With DFT (PBE), we obtain for rhombohedral ordered Ge1.5Si1.5N4 (R3, no. 146) ((0001)-plane biaxial strain: +1%) an average in-plane stress (σxx + σyy)/2 (tensile > 0) of 4.825 GPa.

With DFT (PBEsol), we obtain for cubic KLaHfBiO6 (F-43m, no. 216) a density of states N(E) averaged over approximately EF ± 0.2 eV of 0.217 states/eV per atom.

Calculations on a 2D sheet of PbSnNF with WC (remark: doubtful: it relaxed to a cell whose proportions differ from the given one's by over 8%) yield a density of states N(E) averaged over approximately EF ± 0.2 eV of 0.498 states/eV per atom.

Calculations on monoclinic BiAsN2F2 (C2/c, no. 15) with PBE+D3(BJ) yield a V/N of 15.4 A^3/atom.

With PBE+D3, we obtain for rhombohedral ordered Zn0.5Cd0.5Te (R3m, no. 160) (remark: doubtful: it includes the strain energy of another functional's geometry) a ΔE relative to P-4m2 of 5.56 meV per atom.

Calculations on a 2D sheet of HfSTe with DFT (PBE) yield a theoretical Eg of 0.00 eV.

Calculations on trigonal GaAl3B2N6 (P3m1, no. 156) with PET-MAD-S 1.6 (machine-learned potential) (remark: without LO-TO splitting) yield a highest Γ-point phonon frequency of 1200 1/cm.

With DFT (PBE), we obtain for Al4PAsSb2 (P3m1) a V/N of 26.0 A^3/atom.

With DFT-LDA, we obtain for trigonal AuCrTe2 (P-3m1, no. 164) (remark: doubtful: it includes the strain energy of another functional's geometry) an E_f of 0.13 eV atom⁻¹.

With PBE+D4, we obtain for AgCuBr2 (P-4m2) a V/N of 23.6 A^3/atom.

Calculations on trigonal In4Ga3AlN8 (P3m1, no. 156) (-1.5% biaxial (11-20) strain at constant perpendicular cell length) with r2SCAN meta-GGA yield a mean distance to the closest neighbouring atom of 1.991 Å, a minimum first-shell distance around Ga of 1.911 Å and a distance from Ga to its farthest first-shell neighbor of 2.010 Å.

Calculations on rock-salt lanthanum nitride (Fm-3m, no. 225) ((001)-plane biaxial strain: +1%) with PBE+D3(BJ) yield a V/N of 18.7 A^3/atom. When unstrained LaN (Fm-3m) is measured, the volume is 18.30 Å³/atom (diffraction).

Calculations on MoCo (R-3m) (+1.5% biaxial strain in the (0001) plane) with DFT (PBEsol) yield a theoretical Eg of 0.00 eV.

With DFT (PBEsol), we obtain for monoclinic W3Ti4MoSi8 (Pm, no. 6) ((010)-plane biaxial strain: +0.8%) a V/N of 14.3 A^3/atom.

With r2SCAN meta-GGA, we obtain for orthorhombic cesium lead bromide an electron effective mass of 0.71 m_0.

With HSE06@PBE, we obtain for SnPtS2Se2 (P3m1) (+2.4% uniaxial strain along [1-100], other dimensions held) a theoretical Eg of 0.91 eV.

Calculations on Hg4Te2SeS (Cm) with DFT (PBEsol) yield an electron effective mass of 0.48 m_0.

Calculations on orthorhombic zirconia (Pca2_1, no. 29) ((001)-plane biaxial strain: +1%) with r2SCAN meta-GGA yield a cell length a of 5.338 Å, a b lattice parameter of 5.126 Å, a lattice parameter c of 5.071 Å, a D_calc of 5.898 g/cm3, a mean distance to the closest neighbouring atom of 2.077 Å and a minimum first-shell distance around O of 2.049 Å. In experiments on ZrO2 (Pca21), a = 5.26, b = 5.068, c = 5.077 Å (diffraction, on the paper's own axes). In experiments on unstrained ZrO2 (phase not stated), the density is 5.7 g/cm³ (298 K).

Calculations on trigonal ordered W0.5Mo0.5Al5 (P312, no. 149) with PW91 yield a density of states N(E) averaged over approximately EF ± 0.4 eV of 0.181 states/eV per atom.

With rVV10, we obtain for quartz (silica) (P3_121, no. 152) a ΔE relative to P3221 of 0.00 meV per atom.

Calculations on alpha-sodium hydroxide with PBEsol+D3(BJ) yield a theoretical Eg^dir of 2.772 eV.

Calculations on a sheet of ScNbN2Br2 with DFT (PBE) (remark: doubtful) yield a conduction band minimum below the vacuum level of 6.03 eV.

With HSE06@PBE, we obtain for orthorhombic Sr6SiGeO2 (Imm2, no. 44) a theoretical Eg^dir of 0.725 eV.

Calculations on rhombohedral ScAl3O6 (R3, no. 146) with DFT (PBE) yield a C33 of 346.7 GPa, a C44 of 107.5 GPa, a Voigt-Reuss-Hill Poisson ratio ν_VRH of 0.267, an aggregate compressional wave velocity VP of 9.596 km/s, a polycrystalline transverse sound velocity of 5.409 km/s and a Debye temperature from elastic constants of 846.6 K.